DFT results

Compound; Space group; Case; Theory; Remark; Calculated smallest direct gap [eV]; measured
KLaSn2O6; Amm2; -; HSE06@PBE; -; 3.240; -
SnBr4; P-43m; -; DFT-LDA; -; 1.240; -
Y3InAlN5; Cm; using the Sc3InAlN5 cell parameters; GGA-PBEsol; -; 0.990; -
Ge2BiSbS5; Cm; -1.5% uniaxial strain along [001], other dimensions held; GGA-PBEsol; doubtful: the gap is so narrow that the bands may be crossed or inverted; 0.207; -
SnSSe; -; sheet, +6% biaxial strain in its plane; r²SCAN+D3(BJ); -; 1.719; -
In2PAs; I-42d; uniaxially strained by +1.5% along [001]; HSE06 hybrid DFT; -; 0.601; -
In2GaP3; Imm2; +2.25% shear strain between [010] and [001]; PBE0@PBE; -; 2.218; -
InAlN2; P3m1; +1% biaxial strain in the (0001) plane; revPBE; -; 0.954; Al0.5In0.5N (alloy, wurtzite, P63mc): optical gap = 2.56 eV (film, sputtered on sapphire, degenerate n-type 10^20-10^21 cm-3, Burstein-Moss shifted)
InGaN2; P3m1; +2.4% shear strain between [0001] and [1-100]; GW (G₀W₀@PBE); -; 0.942; In0.5Ga0.5N (alloy, wurtzite, P63mc): band gap = 1.75 eV (film, 295 K, optical absorption)
Li2O; Pn-3m; -; HSE06 hybrid DFT; -; 4.931; -
In2PI; P-6m2; P = 1 GPa; HSE06@PBE; -; 0.676; -
HfZrO4; P-4m2; uniaxially strained by -2% along [001]; PW91; -; 4.184; -
In5AlSb4As2; Cm; -; HSE06 hybrid DFT; -; 0.265; -
Ba2ZrTiO6; P4mm; -; HSE06 hybrid DFT; -; 3.897; -
BaReH9; P63/mmc; using the SrReH9 cell parameters; HSE06@PBE; -; 4.743; -
Be2ZnCd3Se6; P1; -; GGA-PBEsol; -; 1.258; -